In the lab, YFe3 (R-3m) shows an ordered moment of 1.77 μB (polycrystal, for Fe, 2 K, mean over Fe sites). When YFe3 in R-3m is calculated with r2SCAN+rVV10, the local spin moment on Y is 0.52 μ_B and the local spin moment on Fe is 2.68 μ_B. In the lab, Y2Fe14B (P42/mnm) shows an ordered moment of 2.8 μB (for Fe, 4.2 K, 8j1 site, neutron diffraction). We ran PBE+D3 on the yttrium iron boride Y2Fe14B in P4_2/mnm and found that its local spin moment on Y is 0.21 μ_B, its local spin moment on Fe is 2.68 μ_B and its local spin moment on B is 0.15 μ_B. When hcp Y in P63/mmc is calculated with HSE06 hybrid DFT, the local spin moment on Y is 0.41 μ_B.